formula & space group & system & functional & remark & result & observed \\
\hline
hafnium ruthenium germanide HfRu$_{2}$Ge & Fm-3m, no. 225 & - & r2SCAN+SOC & - & cell volume per atom 15.0 Å³/atom & - \\
Ge$_{4}$PbC$_{3}$ & P3m1, no. 156 & - & PBEsol & without LO-TO splitting & top zone-centre optical mode 814 cm⁻¹ & - \\
lanthanum ruthenium cobalt boride LaRuCoB$_{2}$ & I-4m2, no. 119 & - & AM05 & - & density of states within about 0.4 eV of the Fermi energy 0.475 states/eV per atom & - \\
copper iron iodide CuFeI$_{4}$ & I-4, no. 82 & - & HSE06 & not the ground state & net magnetization 0.83 μ_B/atom & - \\
anatase-type SnO2 & I41/amd & - & SevenNet-l3i5 (machine-learned potential) & - & heat of formation -1.58 eV per atom & SnO2 (rutile, P42/mnm): formation enthalpy = -138.8 kcal/mol \\
barium nickel phosphide BaNi$_{2}$P$_{2}$ & I4/mmm, no. 139 & at 1.5 GPa & r²SCAN & - & lattice constant a 3.889 angstrom; lattice parameter c 11.92 angstrom; density 5.832 g/cm3; avg. NN distance r$_{NN}$ 2.448 angstrom; shortest center-to-vertex distance in the Ba coordination polyhedron 3.343 angstrom; maximum distance from Ba to its first-shell neighbors 4.062 angstrom & BaNi2P2 (I4/mmm) at ambient pressure: a = 3.947, c = 11.82 Å \\
ZrGe$_{5}$N$_{8}$ & R-3m, no. 166 & - & PBEsol & - & θ$_{D}$^el 681.5 K & - \\
intermetallic MgPd$_{2}$Cu & Fm-3m, no. 225 & - & TPSS & - & density of states within about 0.2 eV of the Fermi energy 0.180 states/eV per atom; mean magnitude of the group velocity on the Fermi surface 9.595 10⁵ m/s & - \\
Li$_{3}$BN$_{2}$ & P4$_{2}$/mnm, no. 136 & at 15 GPa & PBEsol & - & dilatation ΔV/V -14.67 % & - \\
zirconium tantalum carbide ZrTa$_{2}$C & Cmmm, no. 65 & - & r²SCAN & - & density of states within about 0.2 eV of the Fermi energy 0.521 states/eV per atom; mean magnitude of the group velocity on the Fermi surface 4.039 10⁵ m/s; free-carrier plasma energy averaged over all directions 4.321 eV; direction-averaged resistivity scaling figure of merit (ρ$_{0λ}$) 13.09 10⁻¹⁶ Ω m² & - \\
hafnium molybdenum vanadium carbide Hf$_{2}$Mo$_{3}$VC$_{6}$ & P3m1, no. 156 & - & PET-OMAD-S (machine-learned potential) & - & compression modulus 278 GPa & - \\
intermetallic AgAu$_{4}$Sn & F-43m, no. 216 & - & r²SCAN & - & heat of formation 0.07 eV per atom & - \\
Ag$_{3}$TaSSe$_{3}$ & R3m, no. 160 & -2.25% biaxial strain in the (0001) plane, other dimensions held & DD-RSH-CAM & - & theoretical E$_{g}$ (direct) 3.608 eV & - \\
MgYAu2Zn2 & P-3m1 & - & PET-OMat-S (machine-learned potential) & - & compression modulus 78 GPa & - \\
RhTeS$_{2}$ & C2/m, no. 12 & +0.8% biaxial strain in the (001) plane & PBEsol & - & frequency of the lowest Γ-point optical mode (negative values denote imaginary frequencies) 61.72 cm⁻¹ & - \\
KNaMg2As2 & P4mm & - & PBEsol & without LO-TO splitting & top zone-centre optical mode 300 cm⁻¹ & - \\
palladium boride PdB & Cmcm, no. 63 & - & HSE06 & - & density of states within about 0.2 eV of the Fermi energy 0.246 states/eV per atom; mean magnitude of the group velocity on the Fermi surface 7.583 10⁵ m/s & - \\
BeHg$_{3}$Te$_{2}$S$_{2}$ & Cmm2, no. 35 & - & HISS+SOC & - & theoretical bandgap energy 1.16 eV & - \\
AuCu2Al & Pmmm & - & optB88-vdW & - & density of states within about 0.2 eV of the Fermi energy 0.314 states/eV per atom; mean magnitude of the group velocity on the Fermi surface 9.355 10⁵ m/s & - \\
orthorhombic zinc metaborate (ZnB2O4) & No. 66 & - & r²SCAN & without LO-TO splitting & top zone-centre optical mode 1247 cm⁻¹ & - \\
In$_{2}$AlGaS$_{2}$Se$_{2}$ & Pm, no. 6 & - & PET-MAD-S 1.6+D3(BJ) (machine-learned potential) & - & compression modulus 34 GPa & - \\
intermetallic VW$_{2}$ & P-3m1, no. 164 & - & PBEsol & - & θ$_{D}$^el 371.5 K & - \\
Ag$_{2}$InBS$_{4}$ & I-4, no. 82 & - & PBEsol & - & effective mass of electrons 0.17 m0 & - \\
ScIrGa5 & P4/mmm & - & PBEsol & - & density of states within about 0.2 eV of the Fermi energy 0.311 states/eV per atom; Voigt–Reuss–Hill shear modulus 40.95 GPa; VRH Young's modulus 108.9 GPa; C11 182.8 GPa; C12 43.97 GPa; C13 84.43 GPa & - \\
LaInCN2O2 & P3m1 & - & r²SCAN & doubtful & directionally averaged hole effective mass (harmonic mean) 1.796 m0 & - \\
Si$_{2}$ClF$_{5}$ & I4mm, no. 107 & - & PBEsol & doubtful & avg. NN distance r$_{NN}$ 1.750 angstrom; lattice parameter c 10.94 angstrom & - \\
LaLuCu$_{2}$O$_{2}$Te$_{2}$ & P4mm, no. 99 & - & HSE06 & - & theoretical E$_{g}$ (direct) 2.135 eV & - \\
GaIn2As2Sb & I-4m2 & - & PBEsol & - & C44 32.17 GPa; ν (Hill average) 0.292; Vickers hardness H$_{V}$ from an empirical formula 3.878 GPa; polycrystalline longitudinal sound velocity 3.960 km s⁻¹; polycrystalline transverse sound velocity 2.145 km s⁻¹; θ$_{D}$^el 233.8 K & - \\
PtRhB2 & I-4m2 & at 4.5 GPa & PET-MAD-S 1.6 (machine-learned potential) & - & frequency of the lowest Γ-point optical mode (negative values denote imaginary frequencies) 130.4 cm⁻¹ & - \\
Cd$_{7}$S$_{2}$Se$_{3}$Te$_{2}$ & R3m, no. 160 & - & HSE12s & - & theoretical E$_{g}$ (direct) 0.835 eV; directionally averaged hole effective mass (harmonic mean) 0.325 m0 & - \\
Ga2NAs & R3m & at 3 GPa & AM05 & - & density of states within about 0.2 eV of the Fermi energy 0.121 states/eV per atom & - \\
intermetallic ZrTi$_{2}$Nb$_{6}$ & Fmmm, no. 69 & - & rev-vdW-DF2 & doubtful: it includes the strain energy of another functional's geometry & alloy formation enthalpy from the I4/mmm parent compounds TiNb$_{2}$ and ZrNb$_{2}$ 14.84 meV atom⁻¹ & - \\